First-principles data

Q: What does r2SCAN meta-GGA give for a Sn(Ge) center in trigonal PtCaGe in P31m (on 1 of 9 sublattice sites)?
A: The lattice parameter a is 7.105 Å, the c lattice constant is 4.070 Å, the ⟨d⟩ from the doped site to its 4 NNs is 2.781 Å and the ΔV/V (per-atom volumes) is 1.512 %.

Q: What does r2SCAN meta-GGA give for N substituting for P (site 1 of 2) in Ga7P6As in R3 (1 in 12)?
A: The lattice parameter a is 10.12 Å, the c lattice constant is 9.369 Å, the ⟨d⟩ from the doped site to its 4 NNs is 2.038 Å and the ΔV/V (per-atom volumes) is -3.837 %.

Task: estimate the r2SCAN meta-GGA result for chalcopyrite MgGeP₂.
Answer: lattice parameter a 5.765 Å and c lattice constant 10.62 Å

Q: What does HSE06 hybrid DFT give for hexagonal ScLaO₃ in P6̄m2?
A: The lattice parameter a is 5.963 Å, the c lattice constant is 3.007 Å, the calculated density is 4.157 g/cm3, the average nearest-neighbour interatomic distance is 2.220 Å and the mean bond length at the Sc site for 6-fold coordination is 2.175 Å.
Experiment gives ScLaO3 (perovskite, Pnma) a density of 5.786 g/cm³ (from unit-cell volume).

Task: estimate the r2SCAN meta-GGA result for a Ni(Ta) center in WC-type TaN (on 1 of 18 sublattice sites).
Answer: lattice parameter a 2.935 Å, c lattice constant 2.867 Å, ⟨d⟩ from the doped site to its 6 NNs 2.319 Å and ΔV/V (per-atom volumes) -0.656 %

Task: estimate the GGA-PBEsol result for a Co(Fe) center in tetragonal InFeHf₂ in P4/mmm (12.5% Co-doped).
Answer: lattice parameter a 3.026 Å, c lattice constant 7.891 Å, ⟨d⟩ from the doped site to its 8 NNs 2.684 Å and ΔV/V (per-atom volumes) 0.095 %

Q: What does r²SCAN+D3(BJ) give for trigonal Mo₂W₂S₅Te₃ in P3m1?
A: The lattice parameter a is 3.303 Å and the c lattice constant is 26.01 Å.

Task: estimate the r2SCAN meta-GGA result for Rb2KInF6 in I4/m.
Answer: lattice parameter a 6.350 Å and c lattice constant 9.262 Å
Experimentally, it has a = 6.421, c = 9.101 Å (270 K, X-ray powder diffraction).

Q: What does r2SCAN meta-GGA give for a Ni(Cd) center in zinc-blende CdS (on 1 of 16 sublattice sites)?
A: The lattice parameter a is 5.842 Å, the ⟨d⟩ from the doped site to its 4 NNs is 2.288 Å and the ΔV/V (per-atom volumes) is -2.309 %.

Task: estimate the r2SCAN meta-GGA result for a Ni(Ir) center (next to 12 Ir) in hexagonal IrRu in P6̄m2 (25% Ni-doped).
Answer: lattice parameter a 2.708 Å, c lattice constant 16.95 Å, ⟨d⟩ from the doped site to its 12 NNs 2.642 Å and ΔV/V (per-atom volumes) -2.963 %

Q: What does r2SCAN meta-GGA give for a Pb(Al) center (site 3 of 4) in monoclinic Al₄Ga₂P₅As in Cm (on 1 of 12 sublattice sites)?
A: The lattice parameter a is 12.99 Å, the cell parameter along the b axis is 3.921 Å, the c lattice constant is 11.09 Å, the ⟨d⟩ from the doped site to its 4 NNs is 2.680 Å and the ΔV/V (per-atom volumes) is 2.303 %.

Task: estimate the r2SCAN meta-GGA result for GaAl3AsSb3 in P3m1.
Answer: lattice parameter a 4.276 Å and c lattice constant 14.08 Å

Task: estimate the r2SCAN meta-GGA result for a vanadium dopant on an Al site (next to 9 Al and 3 Mn) in gamma2-Al₈Mn₅ in R3m (on 1 of 16 sublattice sites) (remark: doubtful).
Answer: lattice parameter a 12.93 Å, c lattice constant 7.757 Å, ⟨d⟩ from the doped site to its 12 NNs 2.640 Å and ΔV/V (per-atom volumes) 0.476 %

Task: estimate the r2SCAN meta-GGA result for a Re(Mn) center (next to 6 Mn and 6 Ni) in rhombohedral Ni₃Fe₂Mn₂ in R3m (25% Re-doped).
Answer: lattice parameter a 2.610 Å, c lattice constant 43.12 Å, ⟨d⟩ from the doped site to its 12 NNs 2.603 Å and ΔV/V (per-atom volumes) 0.962 %

Task: estimate the r2SCAN meta-GGA result for a Sr(Ac) center in trigonal AcLi₂NaP₂ in P3̄m1 (25% Sr-doped).
Answer: lattice parameter a 4.397 Å, c lattice constant 7.228 Å, ⟨d⟩ from the doped site to its 6 NNs 3.193 Å and ΔV/V (per-atom volumes) -0.638 %

Q: What does GGA-PBEsol give for Ag substituting for Ru (site 2 of 4) in Ru2Co4Cu in P3m1 (25% Ag)?
A: The lattice parameter a is 2.570 Å, the c lattice constant is 28.84 Å, the ⟨d⟩ from the doped site to its 12 NNs is 2.733 Å and the ΔV/V (per-atom volumes) is 1.647 %.

Q: What does r2SCAN meta-GGA give for a Ga(Zn) center (site 2 of 2) in orthorhombic MoZn₃N₄ in Pmn2₁ (on 1 of 12 sublattice sites)?
A: The lattice parameter a is 6.506 Å, the cell parameter along the b axis is 5.621 Å, the c lattice constant is 5.293 Å, the ⟨d⟩ from the doped site to its 4 NNs is 1.950 Å and the ΔV/V (per-atom volumes) is 0.033 %.

Q: What does r2SCAN meta-GGA give for In8PAs6Sb in Fmm2?
A: The lattice parameter a is 8.691 Å, the cell parameter along the b axis is 17.36 Å and the c lattice constant is 12.25 Å.

Q: What does r2SCAN meta-GGA give for Ag substituting for In in Ni3In in P63/mmc (1 in 6)?
A: The lattice parameter a is 5.277 Å, the c lattice constant is 4.180 Å, the ⟨d⟩ from the doped site to its 12 NNs is 2.629 Å and the ΔV/V (per-atom volumes) is -0.476 %.

Q: What does r2SCAN meta-GGA give for Ti substituting for Ta (site 3 of 3) in Ta5Mo3 in C2/m (1 in 15)?
A: The lattice parameter a is 10.28 Å, the cell parameter along the b axis is 3.217 Å, the c lattice constant is 9.253 Å, the ⟨d⟩ from the doped site to its 14 NNs is 2.987 Å and the ΔV/V (per-atom volumes) is -0.299 %.

Q: What does r2SCAN meta-GGA give for a Na(Al) center in cubic Al₁₂W in Im3̄ (on 1 of 24 sublattice sites)?
A: The lattice parameter a is 7.598 Å, the ⟨d⟩ from the doped site to its 11 NNs is 2.928 Å and the ΔV/V (per-atom volumes) is 2.380 %.

Q: What does HSE06 hybrid DFT give for KCdFCl2 in P21/m?
A: The lattice parameter a is 7.382 Å, the cell parameter along the b axis is 3.996 Å, the c lattice constant is 9.747 Å, the calculated density is 3.004 g/cm3, the average nearest-neighbour interatomic distance is 2.434 Å and the conventional unit cell angle β is 111.8 deg.

Q: What does r2SCAN meta-GGA give for monoclinic RbSO₂H in C2/m?
A: The lattice parameter a is 10.31 Å, the cell parameter along the b axis is 5.942 Å and the c lattice constant is 11.88 Å.

Task: estimate the GGA-PBEsol result for a Ga(In) center (4-fold site) in rhombohedral In₄MnMgS₈ in R3m (on 1 of 8 sublattice sites) (remark: not the ground state).
Answer: lattice parameter a 7.568 Å, c lattice constant 18.24 Å, ⟨d⟩ from the doped site to its 4 NNs 2.365 Å and ΔV/V (per-atom volumes) -1.781 %